Computed values

At the r²SCAN level, Pd2 Si2 Y1 (I4/mmm, No. 139) shows a bulk modulus B_0 of 142 GPa.

According to an optimally tuned hybrid (PBE-based, with a spin-orbit correction), Mg2Al2Se4S (P-3m1) has a calculated optimally tuned hybrid-functional separation between the lowest direct gap and the fundamental gap of 0.00 eV.

According to r2SCAN with the gap of HSE06, with independent particles, tetragonal double perovskite barium yttrium tantalate has a maximum principal long-wavelength index of refraction of 2.01 and a Wemple–DiDomenico oscillator energy of 9.6 eV.

At the r2SCAN+U level, Ni1 O6 Sb2 Tc1 (C2/c, No. 15) shows a bulk modulus B_0 of 89 GPa.

According to HSE, β-Li2TiO3 (C2/c) has an average volume per atom of 8.8 Å3/atom. In the lab, Li2TiO3 (C2/c) shows a volume of 8.86 Å³/atom (diffraction).

At the r²SCAN level, the (10-14) facet of Bi1 S1 Sc2 (R-3m, No. 166) shows a surface energy σ of 0.45 J m-2.

At the r2SCANh level, ilmenite sodium antimonate (R-3, No. 148) shows a calculated min. direct gap of 4.79 eV, a crystal density of 4.99 g/cc and a decomposition energy (negative if stable) of -86 meV per atom. Experiment gives it a band gap of 3.6 eV (ilmenite) and a density of 4.8 g/cm³ (powder, commercial grade, about 95% pure).

According to strained cells' stresses (r2SCAN+rVV10), Cd1 Ga1 S1 Sb1 (R3m, No. 160) has a longitudinal elastic stiffness given to AMSET of 92 GPa.

According to r²SCAN, Bi1 Pd2 (I4/mmm, No. 139) has a magnetic moment of 0.00 Bohr magnetons per atom.

At the r²SCAN level, Ba4 Nb2 O9 (P321, No. 150) shows a bulk modulus B_0 of 80 GPa.

According to r2SCAN+rVV10, Hg1 Mg2 S3 (Fdd2, No. 43) has a LTC in the direction of easiest heat flow at 300 K from the phonon Boltzmann equation at the r2SCAN level of 1.70 W/mK.

According to r²SCAN, Ge1 K1 Na1 O3 (Pna21, No. 33) has a LTC in the direction of easiest heat flow at 300 K from the phonon Boltzmann equation at the r2SCAN level of 1.66 W/mK.

According to Boltzmann equation in r2SCAN, SrCaYRuO6 (Pc) (remark: without scattering by spins) has a ratio of maximum to minimum directional lattice thermal conductivity at 300 K from the Boltzmann transport equation with the r2SCAN functional of 1.17, a smallest eigenvalue of the κ_L tensor at 300 K (r2SCAN-BTE) of 2.55 W/mK and a Tr(κ_L)/3 (r2SCAN, T = 300 K) of 2.77 W/mK.

At the HSE level, Ba2 Cl1 P1 (R-3m, No. 166) shows a calculated VBM–CBM gap of 1.90 eV.

At the r2SCANh level, rhombohedral bismuth ferrite shows a calculated VBM–CBM gap of 3.17 eV.

According to HSE06, on the structure from r2SCAN+U, Li1 O4 Ti1 V1 (P43, No. 78) has an ion-clamped dielectric constant from the HSE06 hybrid functional of 4.52.

According to HSE, Ca4BiI5 (C2/m) has a magnetic moment of 0.00 Bohr magnetons per atom.

At the HSE06+D3 level, chalcopyrite CuGaTe2 (I-42d) shows a calculated min. direct gap of 1.58 eV, a calculated band gap with SOC of 1.33 eV, a crystal density of 6.15 g/cc and a decomposition energy (negative if stable) of -46 meV per atom. Experiment gives it a band gap of 1.24 eV (chalcopyrite), a band gap of 1.2 eV and a density of 5.99 g/cm³ (chalcopyrite).

At the DFT (r2SCAN) level, Ca1 Cu3 O12 Sn4 (Im-3, No. 204) (start: r²SCAN) shows a r²SCAN bandgap before the G₀W₀ correction of 1.73 eV.

At the r2SCAN+rVV10 level, N3 Na1 Si2 (Cmc21, No. 36) shows a rigidity modulus of 125 GPa and a Young's modulus E of 310 GPa.

At the r2SCAN+U level, TlCrO3 (Pnma) shows a calculated VBM–CBM gap of 0.49 eV.

At the DD-r2SCANH with spin-orbit coupling level, rooseveltite (bismuth arsenate) shows a calculated VBM–CBM gap of 5.12 eV.

According to HSE06 with spin-orbit coupling where it matters, Bi2 O5 Te1 (Aem2, No. 39) has an electron band mass of 0.92 m_e.

According to GGA-PBEsol, LiMgPtGe (F-43m) has a formation energy of -0.63 eV/atom.